Computed values

Formula; Space group; System; Functional; Remark; Result; measured
AlTaZr; Imma, No. 74; -; WC; -; density of states within about 0.2 eV of the Fermi level 0.898 states/eV per atom; -
AlV2C MAX phase; -; -2% uniaxial strain along [11-20]; HSE06; -; computed band gap 0.00 eV; unstrained AlV2C (MAX phase, P63/mmc): band gap = 0 eV (a metal, no gap)
RhCd2; P4/mmm; -; r2SCAN; -; formation energy -0.19 eV/atom; -
Pb3Te4; R-3m; -; HSE03; -; density of states within about 0.2 eV of the Fermi level 0.517 states/eV per atom; -
Mg2MnHgTe4; P3m1; -; WC; not the ground state; largest spin moment on one atom 4.683 μB; -
CsOsF6; R-3m; -; SOGGA; -; magnetic moment 0.38 μB/atom; -
Sn3Ge3N8; R-3m, No. 166; -; PET-MAD-S 1.6 (machine-learned potential); -; "elastic constant C44 108.5 GPa; Poisson's ratio (Hill average) 0.254; Vickers hardness (empirical estimate) 18.00 GPa; longitudinal speed of sound in a polycrystal 7.156 km/s; transverse speed of sound in a polycrystal 4.109 km/s; elastic Debye temperature 601.6 K"; -
BiLaO2Se; P21/m, No. 11; -1.5% uniaxial strain along [001]; DD-r2SCANH; -; computed smallest direct gap 3.807 eV; -
Ba2Rh2Al; R-3m; -; HSE06; -; density of states within about 0.2 eV of the Fermi level 0.524 states/eV per atom; -
InZnCsCl6; P312, No. 149; -; LDA; doubtful: it includes the strain energy of another functional's geometry; formation energy -1.49 eV/atom; -
t-ZrO2; -; -; r2SCAN; -; static dielectric constant 55.9; static permittivity = 26 (tetragonal, ceramic, 298 K, at 100 kHz)
Ti3ZrS8; R-3m, No. 166; -; r2SCAN; doubtful; lowest optical phonon at the zone centre (negative if imaginary) -88.51 cm⁻¹; -
Ag2Pt3Sr; P6/mmm, No. 191; -; AM05; -; computed band gap 0.00 eV; -
ZnLiRbF6; P312, No. 149; +1.5% uniaxial strain along [0001]; LDA; without LO-TO splitting; highest zone-center phonon 507 cm-1; -
ZnGeO3; Amm2, No. 38; +2.4% uniaxial strain along [010]; r2SCAN; -; static dielectric constant 6.6; -
Al3InSe4; P63mc, No. 186; at 4.5 GPa; HSE06+D3(BJ); -; computed band gap 1.23 eV; -
alpha-Ti; P63/mmc; +3% shear strain between [11-20] and [1-100]; HSE06; -; lowest optical phonon at the zone centre (negative if imaginary) 59.84 cm⁻¹; -
Pt2Si; I4/mmm, No. 139; +1% uniaxial strain along [001]; r2SCAN; -; "resistivity times mean free path, ρλ (in the basal plane) 16.83 10⁻¹⁶ Ω m²; resistivity times mean free path, ρλ (along c) 6.387 10⁻¹⁶ Ω m²; energy relative to the unstrained cell 0.949 meV/atom; uniaxial stress, positive in tension 1.900 GPa"; -
Cu2ZnSiS3Te; Cm; -; r2SCAN; -; formation energy -0.54 eV/atom; -
VLiO3; Cm, No. 8; -; BEEF-vdW; -; computed band gap 2.62 eV; VLiO3 (C2/c): band gap = 3.1 eV (powder, 295 K, diffuse reflectance)
Al2Ga2TeS3Se2; P1, No. 1; -; HISS; -; energy of mixing from GaAlS2Se and GaAlTe2Se in the Cm structure 15.05 meV/atom; -
Al2PtNb; P4/mmm, No. 123; -1.5% uniaxial strain along [001]; r2SCAN; -; volume 15.5 Å³/atom; -
FeV3; Pm-3n, No. 223; -; PBEsol; -; density of states within about 0.2 eV of the Fermi level 0.788 states/eV per atom; -
YNiNS; R-3m; -; rVV10; -; lowest optical phonon at the zone centre (negative if imaginary) -30.67 cm⁻¹; -